SrHf3N4 (P63/mmc), neutral N vacancy (3-fold site), 48-atom cell; DFT-r2SCAN; density of states within about 0.4 eV of the Fermi energy: 0.260 states/eV per atom
tetragonal Ag3AsS4(100) slab (I-42m), 5.6 Å thick; optPBE-vdW; calculated minimum direct band gap: 1.731 eV
Sc4AsS3 (Cmmm); DFT-PBEsol; mean atomic volume: 17.8 Å³ per atom
rhombohedral IrAlF6 (R-3); DFT-HSE06; calculated largest eigenvalue gap in the neighborhood of the Fermi level: 4.460 eV; calculated HOMO-LUMO energy gap ΔE_HL: 4.460 eV
rhombohedral CaHfN2 (R-3m); DFT-r2SCAN; lattice parameter a: 3.279 Å; unit-cell edge length c: 16.75 Å; theoretical density: 7.878 g cm⁻³; mean nearest-neighbor separation: 2.297 Å; smallest interatomic separation: 2.235 Å
rhombohedral Mo2SSe2Te (R3m); HISS; calculated largest eigenvalue gap in the neighborhood of the Fermi level: 0.750 eV; calculated HOMO-LUMO energy gap ΔE_HL: 0.750 eV
orthorhombic BaYNO(100) slab (Pca2_1), 10.7 Å thick; HISS; ionization potential: 3.34 eV
tetragonal Ba2MgS2I2(100) slab (I4/mmm), 12.4 Å thick; WC; CBM depth below vacuum: 2.11 eV
BaCaZn2Sn2 (P-3m1), (11-20) surface, 4.7 Å film; optPBE-vdW (remark: doubtful: it includes the strain energy of another functional's geometry); surface energy σ: 0.74 J m-2
SnPbSi4Ge6 (C2); PET-OMat-S (machine-learned potential); K_0: 58 GPa
monoclinic Y2LuScO6(001) slab (P2_1/c), 8.6 Å thick; HSE03; ionization potential: 6.29 eV
theta-MnN; r2SCAN-L; density of states within about 0.4 eV of the Fermi energy: 0.367 states/eV per atom; largest single-site spin moment (m_max): 3.390 μB; vs experiment: MnN (θ, tetragonally distorted rocksalt, I4/mmm): ordered moment = 3.3 μB (for Mn, 298 K, neutron powder diffraction)
rhombohedral Mn3Ge2 (R-3m); DFT-PBEsol (remark: without LO-TO splitting); highest-frequency Γ mode without LO–TO splitting: 342 cm⁻¹
ZrTiI4, neutral Zr vacancy in a sheet, 36-atom cell; DFT-r2SCAN; M_tot per cell: 2 μB; largest single-site spin moment (m_max): 1.109 μB
LaPdP (P63/mmc), (11-20) surface, 6.3 Å film; DFT-HSE06; CBM depth below vacuum: 3.23 eV
hexagonal Sc3ZnGa3Ge2(10-10) slab (P-62m), 11.8 Å thick; DFT-r2SCAN; calculated energy band gap: 0.00 eV
trigonal Ga4PAs3 (P3m1), Va_Ga⁰ (site 4 of 8), 48-atom simulation cell, with respect to the elemental phases; r2SCAN+D3(BJ) (remark: doubtful: it includes the strain energy of another functional's geometry); defect formation energy: 4.79 eV
MgZn2O3 (P-3m1); DFT-PBEsol; calculated largest eigenvalue gap in the neighborhood of the Fermi level: 1.559 eV; calculated HOMO-LUMO energy gap ΔE_HL: 1.559 eV; vs experiment: MgZn2O3 (alloy, P63mc): band gap = 3.99 eV (film, optical transmission)
tetragonal Sr3BeN2O(110) slab (P4/mmm), 10.6 Å thick; DFT-HSE06; CBM depth below vacuum: 1.52 eV
hexagonal Mg2Cu3Zn (P6_3/mmc), Zn_Cu⁰, supercell of 36 atoms; DFT-HSE06; density of states within about 0.4 eV of the Fermi energy: 0.279 states/eV per atom
rhombohedral Hf3Ru4Al (R-3m), Al_Hf⁰ (14-fold site), 32-atom simulation cell, with respect to the elemental phases; DFT-PBEsol; defect formation energy: 0.55 eV
rhombohedral MgFe6Ge4(10-11) slab (R-3m), 4.2 Å thick; DFT-PBEsol; total magnetic moment per atom: 1.00 μB/atom
orthorhombic Co3IrAlGa3 (Pmmm); PET-OMat-S (machine-learned potential); polycrystalline shear wave velocity: 2.585 km s⁻¹; θ_D^el: 371.5 K
cubic TaRuFeAl(110) slab (F-43m), 17.0 Å thick; DFT-r2SCAN (remark: doubtful: the cells may be in different spin or electronic states, so their differences needn't come from the stated change); work function Φ: 4.61 eV